Simulation summary

lithium peroxide [C2/m] (-1.2% uniaxial strain along [010]) was studied in DFT (PBEsol), where its mean atomic volume equals 8.8 Å³ per atom. Measurements on unstrained LiO (P63/mmc) find a volume of 8.47 Å³/atom (diffraction).
ordered Mg₀.₅Zn₀.₅Hf₀.₂₅Zr₁.₇₅ [I4mm] (+2% uniaxial strain along [001]) was studied in MACE-MPA-0 (machine-learned potential), where its mean atomic volume equals 21.7 Å³ per atom.
Within DFT (r2SCAN), the Ti-W-In compound Ti₂WIn [P4/mmm] is found to have a mean atomic volume of 17.4 Å³ per atom.
the V-Mo-W compound VMo₂W₃ [P4/mmm] was studied in DFT (r2SCAN), where its mean atomic volume equals 15.3 Å³ per atom.